First-principles data

Calculations on LaPt2Zn2 in I4/mmm with HSE06 yield a cell volume per atom of 19.6 Å³/atom. Calculations on AuBiCs2 in Cmcm with r2SCAN yield a cell volume per atom of 44.7 Å³/atom. Calculations on Co3GeSi in Cmcm (-1.6% biaxial strain in the (001) plane) with PBEsol yield a cell volume per atom of 11.5 Å³/atom. With rev-vdW-DF2, we obtain for 1T-PtSe2 in P-3m1 a cell volume per atom of 20.6 Å³/atom. Measurements on PtSe2 (P-3m1) find a volume of 20.18 Å³/atom (diffraction). With r2SCAN+rVV10, we obtain for Ge2Sn2TeSSe2 in Cm a cell volume per atom of 26.2 Å³/atom. Calculations on C2HfV2 in Imm2 with PBEsol yield a cell volume per atom of 11.6 Å³/atom. Calculations on β-dichromium nitride (at 4 GPa) with PBEsol yield a cell volume per atom of 9.2 Å³/atom. Measurements on Cr2N (P-31m) at ambient pressure find a volume of 9.97 Å³/atom (diffraction). With r2SCAN, we obtain for SrY2H8 in P4/mmm a cell volume per atom of 14.7 Å³/atom. With PBEsol, we obtain for MgPb3Se4 in R-3m a cell volume per atom of 26.4 Å³/atom. Calculations on TiCuB in R-3m with PET-OMat-S (machine-learned potential) yield a cell volume per atom of 11.7 Å³/atom. Calculations on Ca2CuFeO4 in Cmmm with PBEsol yield a cell volume per atom of 11.6 Å³/atom. With r2SCAN, we obtain for C2MoZr2 in P-6m2 a cell volume per atom of 14.5 Å³/atom.